Computed values

At the DSH level, CdH12TeO9 (space group R3, #146) (at 3 GPa) shows a calculated energy band gap of 7.78 eV. At the DFT (PBEsol) level, MnFe2Si (space group Pm-3m, #221) (remark: not the ground state) shows an average volume per atom of 10.5 Å³ per atom. In the lab, MnFe2Si (Fm-3m) shows a volume of 10.92 Å³/atom (diffraction). According to vdW-DF-cx, In2Ga4AlAs7 (space group R3m) (remark: doubtful: the gap is so narrow that the bands may be crossed or inverted) has a calculated Eg (direct) of 0.065 eV. At the r2SCAN meta-GGA level, MnAl6Ge2 (space group P-62m, #189) shows a DOS within ~0.2 eV of EF of 0.291 states/eV per atom. At the DFT-LDA level, RbAgSiCl6 (space group P312, #149) shows a minimum optical phonon frequency ω_min at the Γ point (imaginary modes negative) of -35.22 cm^-1. At the r2SCAN meta-GGA level, Ba2CaAu (space group Pmmn, #59) (under biaxial strain of -2.4% in the (100) plane) shows a longest Ca bond length in the first coordination shell of 2.952 Å and a lattice strain Δd/d0 of the (100) planes of 2.162 %. At the DFT-LDA level, WMoSTe3 (space group P3m1, #156) (remark: doubtful: it includes the strain energy of another functional's geometry) shows a ΔHf of -0.36 eV atom⁻¹. According to DFT (PBEsol), SrCo2GeP (space group Cm) has a ΔHf of -0.69 eV atom⁻¹. At the DFT-LDA level, CaSb4 (space group P21/c) (remark: doubtful) shows a harmonic mean of the directional hole effective masses of 0.447 m₀. According to GAM, Mg3MoN3 (space group Cmcm) (remark: doubtful: it relaxed to a cell whose proportions differ from the given one's by over 8%) has a calculated energy band gap of 0.00 eV. According to HSEsol, Zr2S3Se (space group Fmm2) (at 12 GPa) has a calculated energy band gap of 0.00 eV. At the SevenNet-l3i5 (machine-learned potential) level, HfTiNi2Si2 (space group Amm2) (-1.5% biaxial strain in the (001) plane) (remark: doubtful: it relaxed to a cell whose proportions differ from the given one's by over 8%) shows a strain-induced change in total energy of 3.873 meV atom⁻¹ and an average of the two in-plane principal stresses (tension taken as positive) of -2.908 GPa. At the LAK level, BaAsTe2F (space group C2/m) (on the lattice of BaSbTe2F) shows a calculated energy band gap of 0.32 eV. At the PBEsol+D3 level, Zn7STe6 (space group I-4m2, #119) shows a calculated Eg (direct) of 1.246 eV. According to r2SCAN meta-GGA, Ti4AgAl5 (space group P4/mmm, #123) has an a of 2.837 Å, a c lattice constant of 19.98 Å, a calculated density of 4.484 g/cm^3 and a nearest-neighbor distance averaged over all atoms of 2.818 Å. At the DFT (PBEsol) level, InScO3 (space group R3m, #160) shows a ΘD (elastic) of 468.4 K. According to r2SCAN meta-GGA, CrNiSi (space group Pnma, #62) (90° magnetic spiral) has a maximum local spin moment of 2.924 μ_B. At the HSE06 hybrid DFT level, trimanganese silicide (space group P6_3/mmc, #194) (remark: not the ground state) shows a magnetic moment per atom of 2.38 μB per atom. At the DFT (PBEsol) level, LaGeTaO6 (space group P4_2nm, #102) (remark: doubtful) shows an effective mass of electrons of 1.34 m₀. At the MACE-MPA-0 (machine-learned potential) level, In2O3 (space group C2/m) (-3% biaxial strain in the (001) plane) shows an average volume per atom of 12.3 Å³ per atom. In experiments on unstrained In2O3 (R-3c), the volume is 12.61 Å³/atom (diffraction). According to r2SCAN meta-GGA, Cu2InGa4 (space group C2/m, #12) has an a of 8.223 Å, a length of lattice vector b of 5.103 Å, a c lattice constant of 6.132 Å, a calculated density of 7.172 g/cm^3, a nearest-neighbor distance averaged over all atoms of 2.536 Å and a β (conventional cell) of 110.4 °. According to Tersoff (force field), 4H-germanium (space group P6_3/mmc, #194) (under uniaxial strain of +1% in the [0001] direction) has an average volume per atom of 22.8 Å³ per atom. When unstrained Ge (Fd-3m) is measured, the volume is 22.63 Å³/atom (diffraction). According to r2SCAN meta-GGA, Ag2Zn2AlGaSe6 (space group P1, #1) (under uniaxial strain of -4.5% in the [010] direction) has an average volume per atom of 23.7 Å³ per atom. At the r2SCAN meta-GGA level, YSc2Se3 (space group P-3m1, #164) shows a ΔHf of -1.87 eV atom⁻¹. At the DFT (PBEsol) level, Ag9Li (space group Pmmm, #47) shows a bulk modulus B0 of 102 GPa. At the r²SCAN+rVV10 level, La3Te4 (space group R-3m) shows a ΔHf of -1.74 eV atom⁻¹. At the r2SCAN meta-GGA level, Y2PdSi (space group P21/m) shows a calculated density of 5.710 g/cm^3, a nearest-neighbor distance averaged over all atoms of 2.813 Å, an a of 5.816 Å, a length of lattice vector b of 4.257 Å, a c lattice constant of 7.823 Å and a β (conventional cell) of 110.3 °. According to r²SCAN+rVV10, Hf3Ta2Se9Te (space group P3m1, #156) has a DOS within ~0.4 eV of EF of 0.305 states/eV per atom. According to DFT (PBEsol), FrK2AgAu2P2 (space group C2/m, #12) (remark: without LO-TO splitting) has an ω_max(Γ) of 328 cm^-1. At the DFT (PBEsol) level, Ti4AuZn3 (space group P4/mmm, #123) shows a bulk modulus B0 of 130 GPa. At the TM level, PuO (space group R-3m, #166) (remark: doubtful: it includes the strain energy of another functional's geometry) shows a ΔHf of -2.87 eV atom⁻¹. At the HSE06+D3 level, CTe2 (space group P42/mnm) (remark: doubtful) shows an effective mass of electrons of 0.74 m₀.